GW (G0W0@PBE) gives B20 GeRu (+2% biaxial strain in the (111) plane, other dimensions held) (remark: doubtful: the step to a band edge, which was taken from another method's bands, may not hold here) a theoretical lowest direct band-gap energy E_dir of 0.293 eV. Experiment gives unstrained GeRu (B20 cubic, P213) a band gap of 0.15 eV (ceramic, electrical resistivity).
HSE06 gives TiO2 (I41/amd) (on the lattice of HfO2) a theoretical lowest direct band-gap energy E_dir of 3.295 eV. Experimentally, unstrained TiO2 (anatase, I41/amd) has a smallest direct gap of 3.5 eV.
PBE+rVV10L gives NaNbO3 (R3m) (+0.8% uniaxial strain along [0001]) a theoretical lowest direct band-gap energy E_dir of 3.412 eV. As measured, unstrained NaNbO3 (Pbcm) has a smallest direct gap of 4.45 eV (295 K, spectroscopic ellipsometry).
PBE gives sphalerite (SZn) a theoretical lowest direct band-gap energy E_dir of 2.208 eV. In experiments on SZn (F-43m), the band gap is 3.84 eV (β, zincblende).
r²SCAN predicts that TiSSe (P3m1) (on the lattice of SnSSe) has a theoretical lowest direct band-gap energy E_dir of 0.389 eV.
HSE06@PBE predicts that double perovskite MgO6Sr2W (I4/m) (+1.6% uniaxial strain along [001], other dimensions held) has a theoretical lowest direct band-gap energy E_dir of 4.870 eV. When unstrained MgO6Sr2W (I4/m) is measured, the optical gap is 3.6 eV (onset of absorption, approximate).
HSE06 gives O2Sn (P3_121) a theoretical lowest direct band-gap energy E_dir of 3.431 eV. Measurements on O2Sn (P42/mnm) find a band gap of 3.7 eV (n-type).
r²SCAN predicts that InLa2O6Sc (Fm-3m) has a theoretical lowest direct band-gap energy E_dir of 3.356 eV.
GW (G0W0@PBE) predicts that Al2GaSb3 (P3m1) has a theoretical lowest direct band-gap energy E_dir of 1.008 eV.
SCAN predicts that Al4AsP2Sb (Pmm2) has a theoretical lowest direct band-gap energy E_dir of 1.240 eV.
GW (G0W0@PBE) predicts that PbFCl-type FLaS has a theoretical lowest direct band-gap energy E_dir of 2.673 eV. In experiments on it, the band gap is 2.71 eV (powder, diffuse reflectance).
PBE predicts that BaPdS2 (Imma) (on the lattice of PbPdS2) has a theoretical lowest direct band-gap energy E_dir of 0.312 eV.
PBE predicts that YNbO4 (P-4m2) (at 8 GPa) has a theoretical lowest direct band-gap energy E_dir of 2.142 eV. In the lab, YNbO4 (C2/c) at ambient pressure shows a band gap of 4.1 eV (powder, absorption edge and luminescence excitation).
r²SCAN+rVV10 gives ferroelectric orthorhombic O2Zr (+1.6% uniaxial strain along [001], other dimensions held) a theoretical lowest direct band-gap energy E_dir of 4.413 eV. As measured, unstrained O2Zr (monoclinic, P21/c) has a smallest direct gap of 5.3 eV (electron energy loss spectroscopy).
HSE06@PBE predicts that Ge2N8Si3Sn (Pm) (-3% uniaxial strain along [100]) has a theoretical lowest direct band-gap energy E_dir of 4.107 eV.
HSEsol predicts that ordered AlP0.6As0.4 (I-4m2) has a theoretical lowest direct band-gap energy E_dir of 2.186 eV.
B3LYP predicts that CO6Si2 (C222) has a theoretical lowest direct band-gap energy E_dir of 8.177 eV.
HSE03 gives Al2O5Zr (Cmcm) (+3% biaxial strain in the (001) plane, other dimensions held) a theoretical lowest direct band-gap energy E_dir of 6.221 eV.
r²SCAN predicts that Mg3P2 (P-3m1) has a theoretical lowest direct band-gap energy E_dir of 2.423 eV. Experiment gives Mg3P2 (Ia-3) a band gap of 1.6 eV (approximate value).
GW (G0W0@PBE) predicts that Ba2NbO6Y (Fm-3m) (on the lattice of Ba2ScNbO6) has a theoretical lowest direct band-gap energy E_dir of 4.575 eV. Measurements on unstrained Ba2NbO6Y (Fm-3m) find a band gap of 3.8 eV (powder, diffuse reflectance).
PBEsol predicts that ordered Hf0.25Zr0.75O2 (P-4m2) (+1.5% biaxial strain in the (001) plane, other dimensions held) has a theoretical lowest direct band-gap energy E_dir of 3.942 eV.
HSE06@PBE gives Al2BaO6Zr (P2_1/m) (at 1.5 GPa) a theoretical lowest direct band-gap energy E_dir of 4.429 eV.
optB88-vdW predicts that F6K2PbSn (P4/mmm) has a theoretical lowest direct band-gap energy E_dir of 2.189 eV.
GLLB-SC gives BaO6SrTi2 (I4mm) (+4.5% uniaxial strain along [100]) a theoretical lowest direct band-gap energy E_dir of 3.678 eV. Experiment gives BaO6SrTi2 (alloy, Pm-3m) a smallest direct gap of 3.96 eV (film, optical transmittance).
HSE06@PBE predicts that C4CdN4S4Zn (I-4) has a theoretical lowest direct band-gap energy E_dir of 4.968 eV.
HSE06@PBE gives HfO2 (P3_221) a theoretical lowest direct band-gap energy E_dir of 6.128 eV. When HfO2 (phase not stated) is measured, the smallest direct gap is 5.9 eV.
PBE gives ordered Hf0.75Zr0.25O2 (Pmm2) (+3% biaxial strain in the (010) plane) a theoretical lowest direct band-gap energy E_dir of 4.502 eV.
PBEsol gives O4SiTi (C2) a theoretical lowest direct band-gap energy E_dir of 3.982 eV.
PBE0@PBE predicts that In2GeSiO7 (Cm) (+2.4% biaxial strain in the (010) plane) has a theoretical lowest direct band-gap energy E_dir of 4.549 eV.
GFN1-xTB (tight binding) predicts that C8PbSi7 (P3m1) has a theoretical lowest direct band-gap energy E_dir of 2.535 eV.
PBE gives O3Y2 (R-3c) (on the lattice of In2O3) a theoretical lowest direct band-gap energy E_dir of 5.086 eV. As measured, unstrained O3Y2 (Ia-3) has an optical gap of 5.61 eV (polycrystal, Tauc analysis of the UV absorption edge).
LAK gives HfO6Pb2Ti (Amm2) a theoretical lowest direct band-gap energy E_dir of 3.278 eV.